HfZrNbN3 in P3m1 by PET-OMat-S (machine-learned potential) => volume per atom 11.6 Å3/atom
Na2TaNbP4 in C2/m by GGA-PBE => volume per atom 19.2 Å3/atom
NbWV2O8 in Cmm2, ISPIN = 1 by GGA-PBEsol => volume per atom 10.5 Å3/atom
Pb2HfTiO6 in R3m, +1% (11-20) biaxial strain by GGA-PBEsol => volume per atom 13.3 Å3/atom
cubic SrSnO3 in Pm-3m by GGA-PBEsol => volume per atom 13.4 Å3/atom [measured: SrSnO3 (Pnma): volume = 13.07 Å³/atom (diffraction)]
zinc-blende InSb in F-43m by GGA-PBEsol => volume per atom 35.7 Å3/atom [measured: volume = 33.85 Å³/atom (diffraction)]
HfZr4S10 in R-3m by GGA-PBEsol (remark: doubtful: it relaxed to a cell whose proportions differ from the given one's by over 8%) => volume per atom 19.5 Å3/atom
Ge7C in P-43m, -1.5% (001) biaxial strain by SevenNet-l3i5 (machine-learned potential) => volume per atom 20.8 Å3/atom
B1 PbS by PET-OMat-S (machine-learned potential) => volume per atom 27.0 Å3/atom [measured: volume = 25.86 Å³/atom (120 K, diffraction)]
rhombohedral BiAlO3 in R3c by GGA-PBEsol => volume per atom 11.1 Å3/atom
GaY2BN4 in Pm by GGA-PBE => volume per atom 12.3 Å3/atom
Be3ZnO3Se in Pm, -0.75% uniaxial strain along [100] by GGA-PBE => volume per atom 11.2 Å3/atom
Ge2SbInTe5 in P3m1 by rev-vdW-DF2 => volume per atom 29.6 Å3/atom
Eu2NdCo3Ga in Cmcm by PBE+U => volume per atom 21.7 Å3/atom
MnCl2 in C2/m, -3% (001) biaxial strain by LDA => volume per atom 19.8 Å3/atom
HfSe2 in P42/nmc by CHGNet 0.3.0+D3(BJ) (machine-learned potential) => volume per atom 22.6 Å3/atom
fcc Ti by r²SCAN => volume per atom 17.4 Å3/atom [measured: Ti (P63/mmc): volume = 17.66 Å³/atom (diffraction)]
AgCu2Sn in Pm, uniaxial [001] strain of +2.4% by r²SCAN => volume per atom 15.9 Å3/atom
Al12As9SbP2 in Pm, +2.4% (010) biaxial strain by GGA-PBE => volume per atom 24.4 Å3/atom
Al2Sc5N7 in I-4m2 by MACE-MPA-0 (machine-learned potential) => volume per atom 13.4 Å3/atom
Co3NiSi4 in R3, +2% biaxial strain in the (11-20) plane by GFN1-xTB (tight binding) => volume per atom 11.9 Å3/atom
Sn4C3Ge in P3m1 by rev-vdW-DF2 => volume per atom 19.0 Å3/atom
ZnMnSeTe in R-3m, ferromagnetically ordered by GGA-PBEsol (remark: doubtful) => volume per atom 20.9 Å3/atom
stannite CuZn2InS4 in I-42m by PET-MAD-S 1.6 (machine-learned potential) => volume per atom 20.4 Å3/atom